rhombohedral gallium aluminum oxide GaAlO₂ (R3̄m), uniaxial strain ε = +1.2% along [11̄00] by DFT (PBEsol) -> mean atomic volume 10 Å³ per atom
monoclinic Pt₃Pd₆Tl₂Cd intermetallic (C2/m) by r2SCAN meta-GGA -> mean Cd–neighbor distance (12 nearest neighbors) 2.850 Å, mean Tl–neighbor distance (12 nearest neighbors) 2.856 Å
rhombohedral BaPdCuGa intermetallic (R3m), (0001) in-plane biaxial strain of +3% by rev-vdW-DF2 -> mean atomic volume 25 Å³ per atom
In2GaAl3P6 (P-4m2) by DFT-LDA -> mean atomic volume 21 Å³ per atom
spinel magnesium orthogermanate by r2SCAN meta-GGA -> mean atomic volume 10 Å³ per atom [experiment: volume = 10.01 Å³/atom (diffraction)]
monoclinic scandium indium yttrium nitride Sc₂InYN₄ (C2/m) by DFT (PBEsol) (remark: without LO-TO splitting) -> ω_max(Γ) 594 cm⁻¹
hexagonal Pd₅In intermetallic (P6̄2m) by MACE-MPA-0 (machine-learned potential) -> bulk modulus B 142 GPa
wurtzite mercuric sulfide by r2SCAN meta-GGA -> mean atomic volume 26 Å³ per atom [experiment: HgS (F-43m): volume = 25.05 Å³/atom (diffraction)]
CuAgHgSnS4 (I-4) by PET-OMat-S (machine-learned potential) -> shear sound speed (polycrystalline) 1.835 km/s, θ_D from elastic constants 214.4 K
orthorhombic tungsten aluminum oxide WAlO₄ (Cmmm), (001) in-plane biaxial strain of +2% by PET-OMAD-S (machine-learned potential) -> total energy per atom referenced to zero strain 11.89 meV/atom, mean in-plane stress σ_∥ (positive = tensile) 9.230 GPa
Mo2Ge (P-3m1) by HSE06 hybrid DFT -> formation enthalpy 0.2 eV per atom
Au2Pd2SnSb (R3m), on the lattice of Au2In2SnSb by rev-vdW-DF2 -> density of states within about 0.2 eV of the Fermi energy 0.523 states/eV per atom